When Ag2TiTe3 (silver titanium telluride) in C2/m is calculated with Boltzmann equation in r2SCAN, the fractional contribution of intermode tunnelling to κ_ph at room temperature from the phonon Boltzmann equation in r2SCAN is 14.67 %, the max-to-min anisotropy ratio of the phonon thermal conductivity at room temperature from r²SCAN BTE calculations is 1.51, the minimum principal component of κ_ph(300 K) from the BTE at the r²SCAN level is 0.62 W/mK, the ⟨Γ/ω⟩ (phonon BTE, r2SCAN, 300 K) is 6.08 % and the avg. lattice thermal conductivity (LTC) at room temperature with the r2SCAN meta-GGA is 0.815 W/mK.

We ran Boltzmann equation in r2SCAN on X1-La2SiO5 and found that its fractional contribution of intermode tunnelling to κ_ph at room temperature from the phonon Boltzmann equation in r2SCAN is 15.45 %, its max-to-min anisotropy ratio of the phonon thermal conductivity at room temperature from r²SCAN BTE calculations is 1.39, its minimum principal component of κ_ph(300 K) from the BTE at the r²SCAN level is 2.63 W/mK, its ⟨Γ/ω⟩ (phonon BTE, r2SCAN, 300 K) is 2.59 % and its avg. lattice thermal conductivity (LTC) at room temperature with the r2SCAN meta-GGA is 3.09 W/mK.

We ran Boltzmann equation in r2SCAN on CuCd2InSe4 (copper cadmium indium selenide) in I-42m and found that its fractional contribution of intermode tunnelling to κ_ph at room temperature from the phonon Boltzmann equation in r2SCAN is 2.18 %, its max-to-min anisotropy ratio of the phonon thermal conductivity at room temperature from r²SCAN BTE calculations is 1.02, its minimum principal component of κ_ph(300 K) from the BTE at the r²SCAN level is 5.92 W/mK, its ⟨Γ/ω⟩ (phonon BTE, r2SCAN, 300 K) is 3.60 %, its mean κ_lat at room temperature obtained by solving the phonon Boltzmann equation with r2SCAN force constants is 5.99 W/mK and its average lattice thermal conductivity at room temperature for a grain size of 20 nm (r2SCAN) is 1.28 W/mK.

When BaMg5Sb4 (barium magnesium antimonide) in P-3m1 is calculated with Boltzmann equation in r2SCAN+rVV10, the fractional contribution of intermode tunnelling to κ_ph at room temperature from the phonon Boltzmann equation in r2SCAN is 13.59 %, the κ_L,max/κ_L,min (r2SCAN+vdW, 300 K) is 1.12, the κ_lat along the lowest-conductivity axis (T = 300 K, r2SCAN+rVV10) is 1.23 W/mK, the mode-averaged phonon linewidth normalized by frequency at room temperature in r2SCAN with van der Waals corrections is 4.8 % and the mean κ_lat at room temperature obtained by solving the phonon Boltzmann equation with r2SCAN force constants is 1.28 W/mK.

When O6 Sb1 Ti1 Tl1 in P312 is calculated with Boltzmann equation in r2SCAN, the fractional contribution of intermode tunnelling to κ_ph at room temperature from the phonon Boltzmann equation in r2SCAN is 4.07 %, the max-to-min anisotropy ratio of the phonon thermal conductivity at room temperature from r²SCAN BTE calculations is 1.10, the lowest directional κ_L at room temperature (r2SCAN) is 6.08 W/mK, the ⟨Γ/ω⟩ (phonon BTE, r2SCAN, 300 K) is 1.83 % and the mean κ_lat at room temperature obtained by solving the phonon Boltzmann equation with r2SCAN force constants is 6.47 W/mK.

We ran Boltzmann equation in r2SCAN on La1 O4 Y1 in Cm and found that its fractional contribution of intermode tunnelling to κ_ph at room temperature from the phonon Boltzmann equation in r2SCAN is 2.13 %, its r2SCAN anisotropy ratio (max/min) of the lattice thermal conductivity κ_L at room temperature is 1.36, its lowest directional κ_L at room temperature (r2SCAN) is 6.88 W/mK, its average frequency-normalised phonon broadening at room temperature at the r2SCAN level is 1.9 % and its mean κ_lat at room temperature obtained by solving the phonon Boltzmann equation with r2SCAN force constants is 8.47 W/mK.

When Cu2InGaSeS3 in P1 is calculated with Boltzmann equation in r2SCAN, the fractional contribution of intermode tunnelling to κ_ph at room temperature from the phonon Boltzmann equation in r2SCAN is 1.54 %, the max-to-min anisotropy ratio of the phonon thermal conductivity at room temperature from r²SCAN BTE calculations is 1.20, the minimum principal component of κ_ph(300 K) from the BTE at the r²SCAN level is 6.10 W/mK, the ⟨Γ/ω⟩ (phonon BTE, r2SCAN, 300 K) is 2.46 % and the mean κ_lat at room temperature obtained by solving the phonon Boltzmann equation with r2SCAN force constants is 6.58 W/mK.

We ran Boltzmann equation in r2SCAN+rVV10 on Ag2 Si1 Te4 Zn1 in I-42m and found that its fractional contribution of intermode tunnelling to κ_ph at room temperature from the phonon Boltzmann equation in r2SCAN is 8.65 %, its max-to-min anisotropy ratio of the phonon thermal conductivity at room temperature from r²SCAN BTE calculations is 1.51, its minimum principal component of κ_ph(300 K) from the BTE at the r²SCAN level is 0.92 W/mK, its ⟨Γ/ω⟩ (phonon BTE, r2SCAN, 300 K) is 4.07 % and its mean κ_lat at room temperature obtained by solving the phonon Boltzmann equation with r2SCAN force constants is 1.24 W/mK.

We ran Boltzmann equation in r2SCAN on Zn3BeO4 (zinc beryllium oxide) in I-42m and found that its fractional contribution of intermode tunnelling to κ_ph at room temperature from the phonon Boltzmann equation in r2SCAN is 1.00 %, its max-to-min anisotropy ratio of the phonon thermal conductivity at room temperature from r²SCAN BTE calculations is 1.10, its minimum principal component of κ_ph(300 K) from the BTE at the r²SCAN level is 21.60 W/mK, its ⟨Γ/ω⟩ (phonon BTE, r2SCAN, 300 K) is 0.90 %, its mean κ_lat at room temperature obtained by solving the phonon Boltzmann equation with r2SCAN force constants is 23.06 W/mK and its average lattice thermal conductivity at room temperature for a grain size of 20 nm (r2SCAN) is 5.39 W/mK.

When Ge1 Pt1 Se1 in Pca2_1 is calculated with Boltzmann equation in r2SCAN+rVV10, the fractional contribution of intermode tunnelling to κ_ph at room temperature from the phonon Boltzmann equation in r2SCAN is 0.40 %, the max-to-min anisotropy ratio of the phonon thermal conductivity at room temperature from r²SCAN BTE calculations is 1.36, the minimum principal component of κ_ph(300 K) from the BTE at the r²SCAN level is 14.14 W/mK, the ⟨Γ/ω⟩ (phonon BTE, r2SCAN, 300 K) is 0.29 % and the mean κ_lat at room temperature obtained by solving the phonon Boltzmann equation with r2SCAN force constants is 16.97 W/mK.

When AlSiTe3 in P-31m is calculated with Boltzmann equation in r2SCAN+rVV10 (remark: relaxed again to a volume 8% larger than its try's), the fractional contribution of intermode tunnelling to κ_ph at room temperature from the phonon Boltzmann equation in r2SCAN is 3.30 %, the max-to-min anisotropy ratio of the phonon thermal conductivity at room temperature from r²SCAN BTE calculations is 5.74, the κ_lat along the lowest-conductivity axis (T = 300 K, r2SCAN+rVV10) is 1.14 W/mK, the mode-averaged phonon linewidth normalized by frequency at room temperature in r2SCAN with van der Waals corrections is 2.0 % and the mean κ_lat at room temperature obtained by solving the phonon Boltzmann equation with r2SCAN force constants is 4.73 W/mK.

We ran Boltzmann equation in r2SCAN on α-SnWO4 and found that its fractional contribution of intermode tunnelling to κ_ph at room temperature from the phonon Boltzmann equation in r2SCAN is 34.14 %, its r2SCAN anisotropy ratio (max/min) of the lattice thermal conductivity κ_L at room temperature is 1.19, its lowest directional κ_L at room temperature (r2SCAN) is 1.52 W/mK, its average frequency-normalised phonon broadening at room temperature at the r2SCAN level is 6.9 % and its mean κ_lat at room temperature obtained by solving the phonon Boltzmann equation with r2SCAN force constants is 1.67 W/mK.

We ran Boltzmann equation in r2SCAN on MnGa2S4 in I-4 and found that its fractional contribution of intermode tunnelling to κ_ph at room temperature from the phonon Boltzmann equation in r2SCAN is 1.00 % and its ⟨Γ/ω⟩ (phonon BTE, r2SCAN, 300 K) is 0.90 %.

When Ba1 Ge1 O3 in P-1 is calculated with Boltzmann equation in r2SCAN, the fractional contribution of intermode tunnelling to κ_ph at room temperature from the phonon Boltzmann equation in r2SCAN is 20.61 %, the r2SCAN anisotropy ratio (max/min) of the lattice thermal conductivity κ_L at room temperature is 1.63, the lowest directional κ_L at room temperature (r2SCAN) is 1.05 W/mK, the average frequency-normalised phonon broadening at room temperature at the r2SCAN level is 2.9 % and the mean κ_lat at room temperature obtained by solving the phonon Boltzmann equation with r2SCAN force constants is 1.38 W/mK.

When Sc3CrO6 (scandium chromium oxide) in R-3 is calculated with Boltzmann equation in r2SCAN, the fractional contribution of intermode tunnelling to κ_ph at room temperature from the phonon Boltzmann equation in r2SCAN is 3.71 % and the ⟨Γ/ω⟩ (phonon BTE, r2SCAN, 300 K) is 0.94 %.

When rhombohedral Al4C3 in R-3m is calculated with Boltzmann equation in r2SCAN+rVV10, the fractional contribution of intermode tunnelling to κ_ph at room temperature from the phonon Boltzmann equation in r2SCAN is 1.00 %, the max-to-min anisotropy ratio of the phonon thermal conductivity at room temperature from r²SCAN BTE calculations is 1.02, the minimum principal component of κ_ph(300 K) from the BTE at the r²SCAN level is 28.79 W/mK, the ⟨Γ/ω⟩ (phonon BTE, r2SCAN, 300 K) is 1.20 % and the average lattice thermal conductivity at room temperature (r2SCAN+rVV10) is 29.26 W/mK.

We ran Boltzmann equation in r2SCAN+rVV10 on Cd5 S4 Te1 in I-4m2 and found that its fractional contribution of intermode tunnelling to κ_ph at room temperature from the phonon Boltzmann equation in r2SCAN is 3.10 %, its max-to-min anisotropy ratio of the phonon thermal conductivity at room temperature from r²SCAN BTE calculations is 1.62, its minimum principal component of κ_ph(300 K) from the BTE at the r²SCAN level is 2.46 W/mK, its mode-averaged phonon linewidth normalized by frequency at room temperature in r2SCAN with van der Waals corrections is 1.5 % and its mean κ_lat at room temperature obtained by solving the phonon Boltzmann equation with r2SCAN force constants is 3.48 W/mK.

When Cd2 S1 Se1 in P3m1 is calculated with Boltzmann equation in r2SCAN, the fractional contribution of intermode tunnelling to κ_ph at room temperature from the phonon Boltzmann equation in r2SCAN is 0.70 %, the max-to-min anisotropy ratio of the phonon thermal conductivity at room temperature from r²SCAN BTE calculations is 1.01, the minimum principal component of κ_ph(300 K) from the BTE at the r²SCAN level is 8.12 W/mK, the ⟨Γ/ω⟩ (phonon BTE, r2SCAN, 300 K) is 2.00 % and the avg. lattice thermal conductivity (LTC) at room temperature with the r2SCAN meta-GGA is 8.19 W/mK.

We ran Boltzmann equation in r2SCAN on C2 Cd1 O4 in P2_1/c and found that its fractional contribution of intermode tunnelling to κ_ph at room temperature from the phonon Boltzmann equation in r2SCAN is 7.20 %, its max-to-min anisotropy ratio of the phonon thermal conductivity at room temperature from r²SCAN BTE calculations is 2.64, its minimum principal component of κ_ph(300 K) from the BTE at the r²SCAN level is 2.26 W/mK, its ⟨Γ/ω⟩ (phonon BTE, r2SCAN, 300 K) is 3.54 % and its avg. lattice thermal conductivity (LTC) at room temperature with the r2SCAN meta-GGA is 3.51 W/mK.

We ran Boltzmann equation in r2SCAN on Ce2OS2 in P21/c and found that its fractional contribution of intermode tunnelling to κ_ph at room temperature from the phonon Boltzmann equation in r2SCAN is 7.72 % and its ⟨Γ/ω⟩ (phonon BTE, r2SCAN, 300 K) is 2.01 %.

When Li2Mg3Si2 (lithium magnesium silicide) in R3m is calculated with Boltzmann equation in r2SCAN, the fractional contribution of intermode tunnelling to κ_ph at room temperature from the phonon Boltzmann equation in r2SCAN is 13.00 %, the max-to-min anisotropy ratio of the phonon thermal conductivity at room temperature from r²SCAN BTE calculations is 1.09, the minimum principal component of κ_ph(300 K) from the BTE at the r²SCAN level is 3.28 W/mK, the ⟨Γ/ω⟩ (phonon BTE, r2SCAN, 300 K) is 3.10 % and the avg. lattice thermal conductivity (LTC) at room temperature with the r2SCAN meta-GGA is 3.38 W/mK.

In the lab, Cd0.5Zn0.5Te (alloy, F-43m) shows a thermal conductivity of 2.473 W/(m K) (295 K, photopyroelectric diffusivity and effusivity). When CdZnTe2 (cadmium zinc telluride) in I-42d is calculated with Boltzmann equation in r2SCAN+rVV10, the fractional contribution of intermode tunnelling to κ_ph at room temperature from the phonon Boltzmann equation in r2SCAN is 2.07 %, the max-to-min anisotropy ratio of the phonon thermal conductivity at room temperature from r²SCAN BTE calculations is 1.09, the minimum principal component of κ_ph(300 K) from the BTE at the r²SCAN level is 5.07 W/mK, the ⟨Γ/ω⟩ (phonon BTE, r2SCAN, 300 K) is 1.50 % and the mean κ_lat at room temperature obtained by solving the phonon Boltzmann equation with r2SCAN force constants is 5.36 W/mK.

When SrPdTeO6 in P312 is calculated with Boltzmann equation in r2SCAN+rVV10, the fractional contribution of intermode tunnelling to κ_ph at room temperature from the phonon Boltzmann equation in r2SCAN is 1.00 %, the max-to-min anisotropy ratio of the phonon thermal conductivity at room temperature from r²SCAN BTE calculations is 2.44, the minimum principal component of κ_ph(300 K) from the BTE at the r²SCAN level is 5.05 W/mK, the ⟨Γ/ω⟩ (phonon BTE, r2SCAN, 300 K) is 0.80 % and the average lattice thermal conductivity at room temperature (r2SCAN+rVV10) is 9.91 W/mK.

We ran Boltzmann equation in r2SCAN on CuGaSeS in I212121 and found that its fractional contribution of intermode tunnelling to κ_ph at room temperature from the phonon Boltzmann equation in r2SCAN is 1.69 %, its max-to-min anisotropy ratio of the phonon thermal conductivity at room temperature from r²SCAN BTE calculations is 1.05, its minimum principal component of κ_ph(300 K) from the BTE at the r²SCAN level is 6.92 W/mK, its ⟨Γ/ω⟩ (phonon BTE, r2SCAN, 300 K) is 2.29 % and its mean κ_lat at room temperature obtained by solving the phonon Boltzmann equation with r2SCAN force constants is 7.11 W/mK.

In experiments on BiVO4 (C2/c), the thermal conductivity is 1.74 W/(m K) (polycrystal, 96% dense, 295 K, laser flash diffusivity with DSC heat capacity). When tetragonal zircon BiVO4 is calculated with Boltzmann equation in r2SCAN, the fractional contribution of intermode tunnelling to κ_ph at room temperature from the phonon Boltzmann equation in r2SCAN is 23.24 %, the max-to-min anisotropy ratio of the phonon thermal conductivity at room temperature from r²SCAN BTE calculations is 1.58, the minimum principal component of κ_ph(300 K) from the BTE at the r²SCAN level is 1.59 W/mK, the ⟨Γ/ω⟩ (phonon BTE, r2SCAN, 300 K) is 6.66 %, the mean κ_lat at room temperature obtained by solving the phonon Boltzmann equation with r2SCAN force constants is 1.89 W/mK and the average lattice thermal conductivity at room temperature for a grain size of 20 nm (r2SCAN) is 1.42 W/mK.

When Ga2 O7 Si2 in P2_1/c is calculated with Boltzmann equation in r2SCAN, the fractional contribution of intermode tunnelling to κ_ph at room temperature from the phonon Boltzmann equation in r2SCAN is 3.67 %, the max-to-min anisotropy ratio of the phonon thermal conductivity at room temperature from r²SCAN BTE calculations is 1.33, the minimum principal component of κ_ph(300 K) from the BTE at the r²SCAN level is 8.67 W/mK, the average frequency-normalised phonon broadening at room temperature at the r2SCAN level is 1.5 % and the avg. lattice thermal conductivity (LTC) at room temperature with the r2SCAN meta-GGA is 10.22 W/mK.

When CdZnS2 (cadmium zinc sulfide) in P-4m2 is calculated with Boltzmann equation in r2SCAN, the fractional contribution of intermode tunnelling to κ_ph at room temperature from the phonon Boltzmann equation in r2SCAN is 0.43 %, the r2SCAN anisotropy ratio (max/min) of the lattice thermal conductivity κ_L at room temperature is 1.08, the lowest directional κ_L at room temperature (r2SCAN) is 13.32 W/mK, the average frequency-normalised phonon broadening at room temperature at the r2SCAN level is 1.1 % and the mean κ_lat at room temperature obtained by solving the phonon Boltzmann equation with r2SCAN force constants is 14.03 W/mK.

When α-SrSiO3 in C2/c is calculated with Boltzmann equation in r2SCAN, the fractional contribution of intermode tunnelling to κ_ph at room temperature from the phonon Boltzmann equation in r2SCAN is 11.41 %, the max-to-min anisotropy ratio of the phonon thermal conductivity at room temperature from r²SCAN BTE calculations is 1.41, the minimum principal component of κ_ph(300 K) from the BTE at the r²SCAN level is 2.63 W/mK, the ⟨Γ/ω⟩ (phonon BTE, r2SCAN, 300 K) is 2.23 %, the mean κ_lat at room temperature obtained by solving the phonon Boltzmann equation with r2SCAN force constants is 2.99 W/mK and the average lattice thermal conductivity at room temperature for a grain size of 20 nm (r2SCAN) is 1.49 W/mK.

When BaSrCeZrO6 in P-1 is calculated with Boltzmann equation in r2SCAN, the fractional contribution of intermode tunnelling to κ_ph at room temperature from the phonon Boltzmann equation in r2SCAN is 34.30 %, the max-to-min anisotropy ratio of the phonon thermal conductivity at room temperature from r²SCAN BTE calculations is 1.16, the minimum principal component of κ_ph(300 K) from the BTE at the r²SCAN level is 1.48 W/mK, the average frequency-normalised phonon broadening at room temperature at the r2SCAN level is 5.2 % and the avg. lattice thermal conductivity (LTC) at room temperature with the r2SCAN meta-GGA is 1.61 W/mK.

When Cd1 Cu2 S1 Se3 Sn1 in Cm is calculated with Boltzmann equation in r2SCAN, the fractional contribution of intermode tunnelling to κ_ph at room temperature from the phonon Boltzmann equation in r2SCAN is 1.99 % and the average frequency-normalised phonon broadening at room temperature at the r2SCAN level is 4.0 %.

When Mg2Ga2SeS4 in P-3m1 is calculated with Boltzmann equation in r2SCAN+rVV10, the fractional contribution of intermode tunnelling to κ_ph at room temperature from the phonon Boltzmann equation in r2SCAN is 1.77 % and the mode-averaged phonon linewidth normalized by frequency at room temperature in r2SCAN with van der Waals corrections is 1.5 %.

When Zr3AuS (zirconium gold sulfide) in Cmcm is calculated with Boltzmann equation in r2SCAN, the fractional contribution of intermode tunnelling to κ_ph at room temperature from the phonon Boltzmann equation in r2SCAN is 5.15 % and the ⟨Γ/ω⟩ (phonon BTE, r2SCAN, 300 K) is 1.81 %.